With r2SCAN, we obtain for HfDy<sub>2</sub>O<sub>5</sub> (C2/c) a volume per atom of 13.5 A^3/atom.

With r²SCANh, we obtain for Cu<sub>16</sub>SrBa<sub>7</sub>O<sub>16</sub> (I-42m) a volume per atom of 16.2 A^3/atom.

Calculations on Hg<sub>2</sub>AgBS<sub>4</sub> (Pmn2<sub>1</sub>) with r²SCAN+rVV10 yield a volume per atom of 20.5 A^3/atom.

With PBEsol, we obtain for Nb<sub>4</sub>TiC<sub>4</sub> (I4/m) a volume per atom of 12.0 A^3/atom.

With r²SCAN+rVV10, we obtain for ZnEu<sub>2</sub>Na (P4/mmm) a volume per atom of 32.5 A^3/atom.

With r2SCAN, we obtain for BiSm<sub>3</sub>O<sub>6</sub> (R-3) a volume per atom of 16.6 A^3/atom.

Calculations on Sn<sub>2</sub>Pd<sub>3</sub> (Ibam) with r2SCAN yield a volume per atom of 18.8 A^3/atom.

With r²SCAN+rVV10, we obtain for zircon-type ScVO4 (I41/amd) a volume per atom of 11.6 A^3/atom. Experimentally, it has a volume of 11.72 Å³/atom (diffraction).

Calculations on Ga<sub>3</sub>Zr<sub>10</sub>Sb<sub>3</sub> (P-62m) with r²SCAN+rVV10 yield a volume per atom of 21.2 A^3/atom.

With r²SCAN+rVV10, we obtain for calcite-type aluminum orthoborate (R-3c) a volume per atom of 7.9 A^3/atom. As measured, it has a volume of 7.91 Å³/atom (diffraction).

With r2SCAN, we obtain for rorisite (calcium chloride fluoride) a volume per atom of 17.1 A^3/atom. In experiments on it, the volume is 17.23 Å³/atom (diffraction).

Calculations on rock-salt SrO (Fm-3m) with r²SCAN+rVV10 yield a volume per atom of 17.0 A^3/atom. In experiments on it, the volume is 17.01 Å³/atom (diffraction).

Calculations on CuPt<sub>4</sub>Fe<sub>3</sub> (P4/mmm) with r2SCAN yield a volume per atom of 13.8 A^3/atom.

With r2SCAN, we obtain for AlGe (P2<sub>1</sub>/c) a volume per atom of 21.0 A^3/atom.

Calculations on TaCr<sub>15</sub>Ca<sub>16</sub>O<sub>48</sub> (P-1) with r²SCAN+U yield a volume per atom of 10.6 A^3/atom.

Calculations on BiAl₇Ga₈As₈P₈ (P1) with HSEsol yield a volume per atom of 21.8 A^3/atom.